First-principles data

DFT-r2SCAN gives a Cu dopant on a K site in sylvite (KCl) (1-in-16 replacement) a calculated width of the largest electronic gap close to E_F of 2.570 eV and a calculated energy gap between occupied and unoccupied states of 2.570 eV. Experiment gives undoped KCl (Fm-3m) a band gap of 8.4 eV (direct).
PBEsol+D3(BJ) predicts that a Si dopant on a Ga site in AlGaInN3 (space group P3m1, No. 156) (1-in-4 replacement) has a calculated width of the largest electronic gap close to E_F of 0.710 eV and a calculated energy gap between occupied and unoccupied states of 0.000 eV.
SevenNet-l3i5 (machine-learned potential) gives a neutral O interstitial defect in Al4P3As (space group I-42m, No. 121) (in-plane strain: -0.5% biaxial, plane: (001), cell size: 40 atoms, μ_i = μ_i(pure element)) an E_form of -1.71 eV.
DFT-PBEsol predicts that the (101) tetragonal HgCu2I4 surface (t_film = 5.4 Å) has a calculated band gap of 1.39 eV. Measurements on HgCu2I4 (I-42m) find a band gap of 1.96 eV (film, optical measurement).
DFT-PBE gives a neutral Si-site vacancy in SnMg2SiN4 (space group I-4, No. 82) (simulation box of 32 atoms) an average outward movement of the atoms coordinating the defect site of 0.374 Å and a largest displacement of a host atom of 0.378 Å.
PBE+D3(BJ) predicts that a 2D sheet of Pt3HfS3Se5 (space group Pm, No. 6) (1L) has an energy of cleavage of 0.50 J m-2.
PBE+D4 predicts that the (11-20) RbCsH2 surface (space group R-3m, No. 166) (t_film = 8.6 Å) has an electron affinity (EA) of 0.76 eV.
rev-vdW-DF2 predicts that Hf4ZrN5 (space group Immm) has a near-Fermi-level density of states (DOS, window half-width ≈ 0.2 eV) of 0.294 states/eV per atom.
DFT-r2SCAN predicts that Ti2Cl3I2Br (space group Pm, No. 6) has a largest single-site spin moment (m_max) of 0.000 μ_B.
PET-MAD-S 1.6 (machine-learned potential) gives SnGe2SeTe2 (space group P3m1, No. 156) a bulk modulus B_0 of 28 GPa.
DFT (LDA) predicts that the (11-20) BiMn surface (space group P63/mmc, No. 194) (t_film = 6.2 Å) has a WF of 4.39 eV.
DFT-PBE predicts that the (010) CuSr2O3 surface (space group Immm, No. 71) (t_film = 5.9 Å) (remark: doubtful: it includes the strain energy of another functional's geometry) has a γ_surf of 1.03 J m-2.
MACE-MPA-0 (machine-learned potential) predicts that CdZnSSe (space group P3m1) has a volume of 25.0 Å³ per atom.
DFT-PBEsol gives a slab model of the (010) surface of Al3Zn2 (film thickness ~14 Å, {110}-oriented with respect to the parent cubic axes, Ga in place of the outermost Al) a mean nearest-neighbour distance of 2.783 Å, a thickness t measured between outermost atomic centres of 12.77 Å and a substituent–host NN distance in the slab of 2.791 Å.
PBE+rVV10L predicts that ZrHf3C4 (space group Pm-3m, No. 221) has a near-Fermi-level density of states (DOS, window half-width ≈ 0.4 eV) of 0.148 states/eV per atom and a mixing enthalpy with respect to Fm-3m HfC and Fm-3m ZrC of 3.044 meV per atom.
DFT-PBE predicts that the (001) rock-salt SnSe surface (space group Fm-3m, No. 225) (t_film = 9.1 Å) has an electron affinity (EA) of 3.85 eV. In experiments on SnSe (orthorhombic (GeS-type, Pnma)), the electron affinity is 4.03 eV ((100) face, photoemission plus optical absorption).